First-principles data

| compound | space group | case | theory | remark | result | experiment |
|---|---|---|---|---|---|---|
| Cs2PbZn2S4 | C2/m, monoclinic | -0.8% biaxial strain parallel to (001) | DFT-r2SCAN | - | volume per atom 27.6 A^3/atom | - |
| Cs2HfBr5I | I4mm, tetragonal | +2% biaxial strain parallel to (110) | DFT-PBEsol | - | harmonic mean of the directional hole effective masses 0.853 m0; E_strain 1.261 meV atom⁻¹; average in-plane stress (σxx + σyy)/2 (tensile > 0) 0.287 GPa | - |
| Pb2NiF6 | P-3m1, trigonal | - | DFT-r2SCAN | - | volume per atom 13.1 A^3/atom | - |
| VHfS2Se2 | C2/m, monoclinic | - | SCAN+rVV10 | doubtful: it includes the strain energy of another functional's geometry | formation energy from the elements -1.25 eV/atom | - |
| CdBi2S4 | R-3m | - | r2SCAN+D3(BJ) | - | formation energy from the elements -0.57 eV/atom | - |
| LaCoGe6 | P4/mmm, tetragonal | - | DFT-PBEsol | - | formation energy from the elements -0.22 eV/atom | - |
| KSmSe2 | R-3m, rhombohedral | - | DFT-PBEsol | - | lattice parameter along the a axis 4.273 Å; lattice constant c 22.47 Å; density 4.871 g cm⁻³; avg. NN distance rNN 3.010 Å; shortest K–neighbor distance in the first coordination shell 3.303 Å; maximum first-shell K–neighbour separation r_max 3.303 Å | - |
| Ag3Cl5 | C2/m | +3% uniaxial strain along [010] | PET-OMat-S (machine-learned potential) | - | volume per atom 27.7 A^3/atom | - |
| Ta5MoSi2 | P-4m2, tetragonal | - | DFT-r2SCAN | doubtful: it includes the strain energy of another functional's geometry | formation energy from the elements -0.33 eV/atom | - |
| Co8BC3 | C2/m | spins alternating (001) planes | DFT-PBEsol | - | electronic DOS in a window of about ±0.4 eV centered on the Fermi energy 1.093 states/eV per atom; near-EF spin polarization -7.27 %; maximum site-projected spin moment 0.092 μB; relative energy (reference: run with ferromagnetic initial moments) 0.00 meV per Co atom | - |
| Pd2BiSbAs2 | P21, monoclinic | - | DFT-r2SCAN | - | electronic DOS in a window of about ±0.4 eV centered on the Fermi energy 0.335 states/eV per atom | - |
| Cu4Hg2SiGeS4Se4 | P1, triclinic | - | DFT-r2SCAN | - | volume per atom 21.2 A^3/atom | - |
| FeSc2Si2 | P4/mbm, tetragonal | at the lattice parameters of FeTi2Si2 | DFT-PBEsol | - | magnetic moment per atom 0.11 μB per atom | - |
| V2MoSn | Ama2, orthorhombic | - | DFT-PBEsol | - | volume per atom 15.2 A^3/atom | - |
| wurtzite indium mononitride | P63mc, hexagonal | - | GFN1-xTB (tight binding) | - | wavenumber of the lowest-lying optical phonon at the Brillouin zone centre (negative if imaginary) 67.90 cm⁻¹ | - |
| ScIn4 | P21/m | on the lattice of YIn4 | DFT-HSE06 | - | electronic DOS in a window of about ±0.2 eV centered on the Fermi energy 0.420 states/eV per atom | - |
| V2GaB | P63/mmc, hexagonal | - | DFT-r2SCAN | - | formation energy from the elements -0.41 eV/atom | - |
| Sc3CoAg2 | P4/mmm | +0.75% biaxial strain in the (001) plane | DFT-PBEsol | - | magnetic moment per atom 0.07 μB per atom | - |
| Nb3Mo3PbGe | R3, rhombohedral | ε = +3% along [0001], all other strain components zero | HSEsol+SOC | - | electronic DOS in a window of about ±0.2 eV centered on the Fermi energy 0.348 states/eV per atom | - |
| arsenic dioxide (AsO2) | Im-3m, cubic | - | rev-vdW-DF2 | - | optical reflectivity at a wavelength of 589 nm 37.52 %; refractive index at 589 nm 1.014; Im(ñ) at 589 nm 1.561; refractive index at 193 nm 2.203; Im(ñ) at 193 nm 0.956 | - |
| C3I3P3 | R-3c, rhombohedral | under 3 GPa | optB86b-vdW | - | calculated band gap Eg 1.20 eV | - |
| AgCu3Au3In | P-6m2 | at 3 GPa | DFT-r2SCAN | - | electronic DOS in a window of about ±0.2 eV centered on the Fermi energy 0.212 states/eV per atom | - |
| Ti2AlC MAX phase | - | uniaxial [1-100] strain of -2% | DFT (LDA) | - | volume per atom 13.1 A^3/atom | - |
| C3S (Ca3SiO5) | I4/mcm, tetragonal | - | DFT (LDA) | - | volume per atom 11.5 A^3/atom | Ca3SiO5 (Cm): volume 13.36 Å³/atom (diffraction) |